Calculated properties

Crystal & Symmetry & Case & Method & Remark & Result & experiment \\
\hline
tetragonal InAg₃ & No. 139 & - & LDA & - & density of states within about 0.2 eV of the Fermi level 0.282 states/eV per atom; mean Fermi velocity 12.87 10⁵ m/s & - \\
tetragonal Au₃Fe & No. 139 & - & PBEsol & - & bulk modulus 172 GPa & - \\
cubic Sn₂Rh & No. 225 & - & HSE06 & - & bulk modulus 118 GPa & - \\
monoclinic ScYGe₂O₇ & No. 5 & -1.6% (001) biaxial strain & PBEsol & without LO-TO splitting & highest zone-center phonon 897 cm-1 & - \\
triclinic manganese fluorotitanate (MnTiF₆) & No. 2 & - & PBEsol+DMFT & - & calculated band gap 4.30 eV & - \\
tetragonal InZn₅Ge & No. 123 & - & r2SCAN & - & formation energy 0.15 eV/atom & - \\
monoclinic In₂SrI₄ & No. 12 & pressurized to 2 GPa & HSE06 & - & calculated smallest direct gap 2.953 eV & - \\
orthorhombic MgSrSi & No. 62 & - & HSE06 & - & volume 25.3 Å³/atom & - \\
monoclinic InAgTe₂O₈ & No. 12 & - & mBEEF & - & formation energy -1.06 eV/atom & - \\
MnAl & Pm-3m & -1.6% biaxial strain in the (110) plane & r²SCAN+SOC & - & density of states within about 0.2 eV of the Fermi level 0.531 states/eV per atom; largest spin moment on one atom 3.269 μB; largest orbital moment on one atom, in size 0.012 μB & unstrained MnAl (τ, P4/mmm): ordered moment = 1.94 μB (for Mn) \\
tetragonal niobium monoarsenide (NbAs) & No. 109 & - & HISS & - & volume 17.1 Å³/atom & volume = 17.39 Å³/atom (diffraction) \\
trigonal Zn₃HgCd₂Se₆ & No. 156 & - & optB86b-vdW & - & volume 26.1 Å³/atom & - \\